Zr6C5 (C2/m)
functional: r2SCAN
magnetic moment per atom: 0.00 μB per atom

HgTmKS3 (Cmcm)
functional: r²SCAN+rVV10
volumetric mass density: 5.61 g/cm^3
energy above the convex hull of competing phases: 74 meV/atom

Co2CaO4 (I4_1/a)
functional: r²SCAN+U
volumetric mass density: 4.76 g/cm^3
energy above the convex hull of competing phases: 103 meV/atom

In31TaS32 (Cm)
functional: r2SCAN
shear modulus: 17 GPa
Young's modulus: 44 GPa

CuAl5Se8 (F-43m)
functional: r2SCAN
high-frequency dielectric constant ε_∞ (r2SCAN): 7.40

V2Hf2C3 (C2/m), (101) face
functional: r2SCAN
work function Φ: 3.76 eV

Sn2AuRh (P-3m1)
functional: r2SCAN
bulk modulus B: 119 GPa

In2Sc6N (Fm-3m)
functional: PBEsol
enthalpy of formation: -0.81 eV/atom

Sn4Ag4Sr3 (Immm)
functional: r²SCAN+rVV10
enthalpy of formation: -0.46 eV/atom

Ga2GeS4 (C2/m)
functional: HSE06 with spin-orbit coupling where it matters, averaged at 300 K, over all directions
average hole effective mass (HSE06): 0.31 mₑ

Ga15SbTe8Se32 (I-4)
functional: r2SCAN
theoretical SOC-corrected band gap: 1.11 eV

Gd3WO6(BO3) (P63)
functional: HSE06
theoretical E_gap: 4.82 eV

ordered W0.5Mo0.5Si2 (P4/mmm), (101) face
functional: r2SCAN
surface energy per unit area: 2.31 J/m^2

PbGeS2 (Pmc2_1), (001) face
functional: r²SCAN+rVV10
remark: may be polar
surface energy per unit area: 0.49 J/m^2

CdCu2SiTe3S (Cm), (010) face
functional: r2SCAN
molecular H2 adsorption energy (DFT, r2SCAN): -0.08 eV

Pd16CrSi15 (Cm)
functional: r2SCAN
volumetric mass density: 7.63 g/cm^3
energy above the convex hull of competing phases: 57 meV/atom
cohesive energy: 4.83 eV/atom
total density of states (TDOS) at E_F: 0.24 per eV per atom

YbSr11Ba24O36 (Pmm2)
functional: r2SCAN
volumetric mass density: 5.85 g/cm^3
energy above the convex hull of competing phases: 24 meV/atom
cohesive energy: 5.21 eV/atom
total density of states (TDOS) at E_F: 0.13 per eV per atom

zincblende BiGa (F-43m), (110) face
functional: r2SCAN
surface energy per unit area: 0.41 J/m^2

Ca8HgZnFe6Si16O48 (C2)
functional: r²SCAN+U
enthalpy of formation: -2.89 eV/atom

HfGe15Te8Se8 (P1), (100) surface
functional: r2SCAN
surface energy per unit area: 0.22 J/m^2

Al13Fe2 (P-1)
functional: r2SCAN
volumetric mass density: 3.44 g/cm^3
energy above the convex hull of competing phases: 80 meV/atom
cohesive energy: 3.78 eV/atom
total density of states (TDOS) at E_F: 0.37 per eV per atom

Sb2OS2 (P4/nmm)
functional: r²SCAN+rVV10
volume: 19.9 Å³ per atom
experiment: Sb2OS2 (P-1): volume 22.01 Å³/atom (diffraction)

AlNb2TaB8 (P6/mmm), (0001) face
functional: r2SCAN
work function Φ: 4.74 eV

GaRh3La2 (R-3m)
functional: r2SCAN
enthalpy of formation: -0.86 eV/atom

SnPt4Cu4La16Ba7O40 (P1)
functional: r²SCAN+U
remark: the magnetic order is undecided
max. atomic moment: 0.63 Bohr magnetons
volume magnetization μ_0M: 0.04 T
magnetic energy difference ΔE = E_other − E_FM (lowest-energy other order): 0.0 meV per magnetic atom

MgSr15Ge16O48 (I4mm), NM calculation
functional: r²SCANh
volumetric mass density: 6.25 g/cm^3

SnBeCu2Se4 (I-4)
functional: HSE06
enthalpy of formation: -0.54 eV/atom

D03 Ta3W (Fm-3m)
functional: r²SCAN+rVV10
volumetric mass density: 17.52 g/cm^3
energy above the convex hull of competing phases: 23 meV/atom
cohesive energy: 8.40 eV/atom
total density of states (TDOS) at E_F: 0.96 per eV per atom

GaHg2CuSe4 (I-4), (101) face
functional: r²SCAN+rVV10
surface energy per unit area: 0.51 J/m^2

InPt2La2 (P4/mbm)
functional: r2SCAN
enthalpy of formation: -1.16 eV/atom

In12NF72P11 (P-3m1)
functional: r2SCAN
magnetic moment per atom: 0.00 μB per atom

η2-AlCu (C2/m), (010) face
functional: r2SCAN
remark: on (010), next to Al and Cu
H2 dissociated-state energy with the fragments next to each other (r2SCAN meta-GGA): -0.16 eV